Calculated properties

* NaBiO2 in Fdd2: r2SCAN+rVV10 magnetization M 0.00 Bohr magnetons per atom
* NaLi<sub>4</sub>F<sub>5</sub> in I4/m: r2SCAN formation energy per atom -3.09 eV atom⁻¹
* Mn<sub>2</sub>NiZn in Fm-3m: r2SCAN magnetization M 2.05 Bohr magnetons per atom
* CuFeON(CN)5 in I4mm: r2SCAN magnetization M 0.00 Bohr magnetons per atom
* NiPdSi<sub>2</sub> in P4/nmm, without spin polarization: r2SCAN shear modulus 53 GPa, E 144 GPa
* Rb<sub>2</sub>SnAs<sub>2</sub> in Ibam: HSEsol volume 35.6 Å3/atom [measured: volume = 36.15 Å³/atom (diffraction)]
* BaTiWN4 in I-4: HSE06 magnetization M 0.00 Bohr magnetons per atom
* HfCoP in F-43m: r2SCAN crystal density 9.95 g/cm3, energy relative to competing phases 163 meV/atom, cohesion energy 5.76 eV atom⁻¹